Calculated properties

Cs2GeClBr3 (space group Immm, #71) by PBEsol => speed of sound (shear waves, polycrystal) 1.383 km s⁻¹, Debye temperature Θ_D from the average sound velocity 139.4 K
SrCa5Se6 (space group C2/m) by r2SCAN => ΔE_f -2.32 eV per atom
Pt2Ni7 (space group P-62m, #189) by MACE-MPA-0 (machine-learned potential) => cell volume per atom 12.3 A^3/atom
Sn4WC5 (space group P3m1, #156) by r2SCAN+rVV10 => cell volume per atom 15.4 A^3/atom
In4AgLiSr2Si2 (space group Amm2, #38) by PBEsol => theoretical band-gap energy 0.00 eV
CO2 (space group P42/mnm, #136) by SevenNet-l3i5+D3(BJ) (machine-learned potential) => cell volume per atom 14.3 A^3/atom; vs measured: CO2 (Pa-3): volume 14.82 Å³/atom (150 K, diffraction)
CH8N4O4Te (space group P-1), -1% biaxial strain in the (100) plane by HSE06+D3(BJ) => theoretical band-gap energy 4.49 eV
HgYCsSe3 (space group Cmcm, #63), +1.5% axial strain along [010] at fixed cross-section by evGW0@r2SCAN => theoretical lowest direct bandgap 2.693 eV; vs measured: unstrained HgYCsSe3 (Cmcm): band gap 2.54 eV (single crystal, (001) face, single-crystal optical absorption)
ordered In0.875Ga0.125P0.625Sb0.375 (space group R3m, #160) by HSE06 => theoretical band-gap energy 0.00 eV
WTi2ZrC4 (space group C2/m, #12) by HISS => N(E) within ~0.2 eV of E_F 0.222 states/eV per atom
RbTlAg2Te2 (space group Pnnm), P2/m order with 75% unlike pairs by PBEsol => cell volume per atom 30.9 A^3/atom
Ni by AM05 => net magnetic moment μ 0.66 μB/atom; vs measured: saturation moment per atom 0.6 μB (fcc)
Zn2MgTe3 (space group Imm2, #44) by PBEsol+D3 => theoretical band-gap energy 1.50 eV
Ti2HfPb3O9 (space group Pm, #6) by MACE-MPA-0 (machine-learned potential) => cell volume per atom 14.4 A^3/atom
Rb2CuTlF6 (space group Fm-3m) by r2SCAN => net magnetic moment μ 0.05 μB/atom
UGeSe (space group I4/mmm, #139), +1.5% axial strain along [001] at fixed cross-section by HISS => maximum local spin moment 2.321 Bohr magnetons; vs measured: unstrained UGeSe (UGeTe type, I4/mmm): ordered moment 0.3 μB (for U)
ordered Mg0.2Zn0.8O (space group Immm, #71) by rigid-ion Morse (force field) => lowest zone-center optical phonon frequency (negative if imaginary) 135.6 cm^-1
In2CoAu3 (space group P3m1, #156) by optB88-vdW => net magnetic moment μ 0.22 μB/atom
ordered Hg0.5Zn0.5S0.5Se0.5 (space group P63mc, #186) by MACE-MPA-0 (machine-learned potential) => G_Hill 18.79 GPa, aggregate Young's modulus Y (VRH) 50.32 GPa, second-order elastic constant C11 76.47 GPa, second-order elastic constant C12 41.68 GPa, second-order elastic constant C13 33.19 GPa, second-order elastic constant C33 101.4 GPa
TiNb3CN3 (space group P3m1) by PET-OMAD-S (machine-learned potential) => G_Hill 124.4 GPa, aggregate Young's modulus Y (VRH) 325.2 GPa, second-order elastic constant C11 418.2 GPa, second-order elastic constant C12 135.3 GPa, second-order elastic constant C13 259.0 GPa, second-order elastic constant C33 426.2 GPa
SnSb3 (space group Pmm2, #25) by HSE06 (remark: doubtful) => mean carrier speed at the Fermi energy 7.797 10⁵ m/s
ordered Sr0.75Ca0.25O (space group Cmmm, #65) by r2SCAN (remark: doubtful) => average electron effective mass 0.54 m_e
GaZn3Ni4Mn4Nb4 (space group P-43m, #215) by HSE06 => ΔE_f 0.26 eV per atom
Ag3AsO3 (space group R3c, #161) by PBEsol => lowest zone-center optical phonon frequency (negative if imaginary) 47.76 cm^-1